- NiSi₃P₄ (I4̄2m, no. 121): Boltzmann equation in r2SCAN r2SCAN direction-averaged lattice thermal conductivity κL at 300 K 46.3 W/mK [measured: thermal conductivity = 10 W/(m K) (polycrystal, 300 K, PPMS thermal transport option)]
- CdBeF4 (I41/a), temperature: 300: Boltzmann equation in r2SCAN r2SCAN direction-averaged lattice thermal conductivity κL at 300 K 3.58 W/mK, smallest eigenvalue of the κL tensor at 300 K (r2SCAN-BTE) 2.68 W/mK, κL anisotropy (max/min) at 300 K from the r²SCAN phonon BTE 1.51, Wigner coherence term as a fraction of the total lattice thermal conductivity at 300 K (r2SCAN, Boltzmann transport) 10 %
- Ra₂LaTaO₆ (C2/m, no. 12), temperature: 300: Boltzmann equation in r2SCAN r2SCAN direction-averaged lattice thermal conductivity κL at 300 K 1.13 W/mK, smallest eigenvalue of the κL tensor at 300 K (r2SCAN-BTE) 1.11 W/mK, κL anisotropy (max/min) at 300 K from the r²SCAN phonon BTE 1.04, mean relative phonon linewidth at 300 K (BTE, r2SCAN) 7.5 %, Wigner coherence term as a fraction of the total lattice thermal conductivity at 300 K (r2SCAN, Boltzmann transport) 34 %
- MgZnF4 (P21/c), temperature: 300: Boltzmann equation in r2SCAN r2SCAN direction-averaged lattice thermal conductivity κL at 300 K 7.97 W/mK, smallest eigenvalue of the κL tensor at 300 K (r2SCAN-BTE) 7.03 W/mK, κL anisotropy (max/min) at 300 K from the r²SCAN phonon BTE 1.35, Wigner coherence term as a fraction of the total lattice thermal conductivity at 300 K (r2SCAN, Boltzmann transport) 7 %
- hexagonal Y₂O₂S (P3̄m1, no. 164), temperature: 300: Boltzmann equation in r2SCAN r2SCAN direction-averaged lattice thermal conductivity κL at 300 K 15.9 W/mK
- RhAsS (Pmn2₁, no. 31), temperature: 300: Boltzmann equation in r2SCAN r2SCAN direction-averaged lattice thermal conductivity κL at 300 K 36.7 W/mK
- α-PbO2-type TiO₂, temperature: 300: Boltzmann equation in r2SCAN r2SCAN direction-averaged lattice thermal conductivity κL at 300 K 7.58 W/mK [measured: TiO2 (rutile, P42/mnm): thermal conductivity = 6.69 W/(m K)]
- SrHf(BO₃)₂ (R3̄, no. 148), temperature: 300: Boltzmann equation in r2SCAN r2SCAN direction-averaged lattice thermal conductivity κL at 300 K 5.14 W/mK
- CsGaOCl₂ (Pbcm, no. 57), temperature: 300: Boltzmann equation in r2SCAN r2SCAN direction-averaged lattice thermal conductivity κL at 300 K 0.84 W/mK
- Ca₃Y₂Ti₃O₁₂ (Ia3̄d, no. 230), temperature: 300: Boltzmann equation in r2SCAN r2SCAN direction-averaged lattice thermal conductivity κL at 300 K 2.19 W/mK, smallest eigenvalue of the κL tensor at 300 K (r2SCAN-BTE) 2.19 W/mK, κL anisotropy (max/min) at 300 K from the r²SCAN phonon BTE 1.00, mean relative phonon linewidth at 300 K (BTE, r2SCAN) 2.9 %, Wigner coherence term as a fraction of the total lattice thermal conductivity at 300 K (r2SCAN, Boltzmann transport) 40 %
- ScSbO₄ (Cmmm, no. 65): Boltzmann equation in r2SCAN r2SCAN direction-averaged lattice thermal conductivity κL at 300 K 34.9 W/mK
- ThPtGe (F-43m), temperature: 300: Boltzmann equation in r2SCAN r2SCAN direction-averaged lattice thermal conductivity κL at 300 K 1.46 W/mK, smallest eigenvalue of the κL tensor at 300 K (r2SCAN-BTE) 1.46 W/mK, κL anisotropy (max/min) at 300 K from the r²SCAN phonon BTE 1.00, mean relative phonon linewidth at 300 K (BTE, r2SCAN) 4.2 %, Wigner coherence term as a fraction of the total lattice thermal conductivity at 300 K (r2SCAN, Boltzmann transport) 7 %
- LuAlCO (P3m1, no. 156), temperature: 300: Boltzmann equation in r2SCAN r2SCAN direction-averaged lattice thermal conductivity κL at 300 K 23.4 W/mK
- marcasite-type OsP₂, temperature: 300: Boltzmann equation in r2SCAN r2SCAN direction-averaged lattice thermal conductivity κL at 300 K 39.1 W/mK, smallest eigenvalue of the κL tensor at 300 K (r2SCAN-BTE) 37.70 W/mK, κL anisotropy (max/min) at 300 K from the r²SCAN phonon BTE 1.07, mean relative phonon linewidth at 300 K (BTE, r2SCAN) 0.5 %, Wigner coherence term as a fraction of the total lattice thermal conductivity at 300 K (r2SCAN, Boltzmann transport) 0.0 %
- SrBiO₂I (Cmcm, no. 63), temperature: 300: Boltzmann equation in r2SCAN r2SCAN direction-averaged lattice thermal conductivity κL at 300 K 3.23 W/mK, smallest eigenvalue of the κL tensor at 300 K (r2SCAN-BTE) 1.06 W/mK, κL anisotropy (max/min) at 300 K from the r²SCAN phonon BTE 4.85, mean relative phonon linewidth at 300 K (BTE, r2SCAN) 2.2 %, Wigner coherence term as a fraction of the total lattice thermal conductivity at 300 K (r2SCAN, Boltzmann transport) 4 %
- scheelite-type NaTcO₄, temperature: 300: Boltzmann equation in r2SCAN r2SCAN direction-averaged lattice thermal conductivity κL at 300 K 0.91 W/mK, smallest eigenvalue of the κL tensor at 300 K (r2SCAN-BTE) 0.84 W/mK, κL anisotropy (max/min) at 300 K from the r²SCAN phonon BTE 1.13, mean relative phonon linewidth at 300 K (BTE, r2SCAN) 6.5 %, Wigner coherence term as a fraction of the total lattice thermal conductivity at 300 K (r2SCAN, Boltzmann transport) 27 %
- LiCu2TaS4 (P-42m), temperature: 300: Boltzmann equation in r2SCAN r2SCAN direction-averaged lattice thermal conductivity κL at 300 K 5.1 W/mK, smallest eigenvalue of the κL tensor at 300 K (r2SCAN-BTE) 1.97 W/mK, κL anisotropy (max/min) at 300 K from the r²SCAN phonon BTE 3.37, mean relative phonon linewidth at 300 K (BTE, r2SCAN) 3.4 %, Wigner coherence term as a fraction of the total lattice thermal conductivity at 300 K (r2SCAN, Boltzmann transport) 2 %
- Cs4MgBr6 (R-3c), temperature: 300: Boltzmann equation in r2SCAN r2SCAN direction-averaged lattice thermal conductivity κL at 300 K 0.28 W/mK, smallest eigenvalue of the κL tensor at 300 K (r2SCAN-BTE) 0.25 W/mK, κL anisotropy (max/min) at 300 K from the r²SCAN phonon BTE 1.38, mean relative phonon linewidth at 300 K (BTE, r2SCAN) 6.8 %, Wigner coherence term as a fraction of the total lattice thermal conductivity at 300 K (r2SCAN, Boltzmann transport) 38 %
- 3R-AgRhO₂, temperature: 300: Boltzmann equation in r2SCAN r2SCAN direction-averaged lattice thermal conductivity κL at 300 K 61.2 W/mK
- hexagonal BiPO₄ (P3₁21, no. 152), temperature: 300: Boltzmann equation in r2SCAN r2SCAN direction-averaged lattice thermal conductivity κL at 300 K 1.43 W/mK, smallest eigenvalue of the κL tensor at 300 K (r2SCAN-BTE) 1.08 W/mK, κL anisotropy (max/min) at 300 K from the r²SCAN phonon BTE 1.96, mean relative phonon linewidth at 300 K (BTE, r2SCAN) 4.1 %, Wigner coherence term as a fraction of the total lattice thermal conductivity at 300 K (r2SCAN, Boltzmann transport) 22 %
- PtO₂ (Fd3̄m, no. 227), temperature: 300: Boltzmann equation in r2SCAN r2SCAN direction-averaged lattice thermal conductivity κL at 300 K 95.4 W/mK
- ZnScON (P3m1, no. 156), temperature: 300: Boltzmann equation in r2SCAN r2SCAN direction-averaged lattice thermal conductivity κL at 300 K 15.7 W/mK, smallest eigenvalue of the κL tensor at 300 K (r2SCAN-BTE) 13.98 W/mK, κL anisotropy (max/min) at 300 K from the r²SCAN phonon BTE 1.18, mean relative phonon linewidth at 300 K (BTE, r2SCAN) 2.0 %, Wigner coherence term as a fraction of the total lattice thermal conductivity at 300 K (r2SCAN, Boltzmann transport) 1 %
- HfF₄ (C2/c, no. 15), temperature: 300: Boltzmann equation in r2SCAN r2SCAN direction-averaged lattice thermal conductivity κL at 300 K 2.7 W/mK, smallest eigenvalue of the κL tensor at 300 K (r2SCAN-BTE) 2.26 W/mK, κL anisotropy (max/min) at 300 K from the r²SCAN phonon BTE 1.38, mean relative phonon linewidth at 300 K (BTE, r2SCAN) 4.0 %, Wigner coherence term as a fraction of the total lattice thermal conductivity at 300 K (r2SCAN, Boltzmann transport) 28 %
- KAsO₂ (Pbcm, no. 57), temperature: 300: Boltzmann equation in r2SCAN r2SCAN direction-averaged lattice thermal conductivity κL at 300 K 2.54 W/mK, smallest eigenvalue of the κL tensor at 300 K (r2SCAN-BTE) 0.83 W/mK, κL anisotropy (max/min) at 300 K from the r²SCAN phonon BTE 6.32, mean relative phonon linewidth at 300 K (BTE, r2SCAN) 4.8 %, Wigner coherence term as a fraction of the total lattice thermal conductivity at 300 K (r2SCAN, Boltzmann transport) 12 %